ScGa2 (Imma): theory against experiment

### Volume
| source | value | notes |
|---|---|---|
| r²SCAN | 17.69 Å³/atom | calculated |
| r2SCAN+rVV10 | 17.49 Å³/atom | calculated |
| GGA-PBE | 18.16 Å³/atom | calculated |
| lab | 18.06 Å³/atom | diffraction |